Cd2Al4Se3S5 (space group Cm) by PBE+D3(BJ) (remark: doubtful) => m_h* (harmonic average over directions) 0.600 m0
rhombohedral Sc4Sb3AsSe8Te4 (space group #160) by DFT-LDA => m_h* (harmonic average over directions) 0.212 m0, E_mix (ref. ScSbSe2Te and ScAsSe2Te, both R3m) 1.919 meV per atom
triclinic MgHgSi2S5O (space group #1) by GGA-PBEsol => m_h* (harmonic average over directions) 0.697 m0, E_mix (ref. MgHgSi2O6 and MgHgSi2S6, both R3) 85.25 meV per atom
tetragonal Na2InAgH4O4 (space group #121) by r²SCAN => m_h* (harmonic average over directions) 0.264 m0
monoclinic SnGeSeTe (space group #6), 2D form, 1 layer by r2SCAN+rVV10 => m_h* (harmonic average over directions) 0.144 m0
MgCd4HgS6 (space group Cm) by AM05 => m_h* (harmonic average over directions) 0.380 m0
3R-WS2 (space group #160) by r2SCAN+D3(BJ) => m_h* (harmonic average over directions) 0.641 m0; vs experiment: WS2 (single layer, P63/mmc): hole mass = 0.39 m_e (monolayer, film, 300 K, parabolic fit of ARPES bands)
rhombohedral PbHgTe2 (space group #160), 2D form, 3 layers by r2SCAN+D3(BJ) => m_h* (harmonic average over directions) 0.568 m0
monoclinic HgZnS2O8 (space group #6) by PBE+D3(BJ) => m_h* (harmonic average over directions) 1.652 m0
monoclinic Cs2AlGaS4 (space group #5) by DFT-LDA => m_h* (harmonic average over directions) 1.810 m0, highest zone-center phonon frequency of the computed cell 475.6 cm-1, E_mix (ref. CsGaS2 and CsAlS2, both C2/c) 1.163 meV per atom
rhombohedral MgGeSn2O6 (space group #146) by GGA-PBE => m_h* (harmonic average over directions) 2.017 m0, G_VRH 46.79 GPa, VRH Young's modulus 124.4 GPa, C11 227.4 GPa, C12 130.0 GPa, C13 75.23 GPa
monoclinic Al4As2PSb (space group #6) by GGA-PBEsol => m_h* (harmonic average over directions) 0.350 m0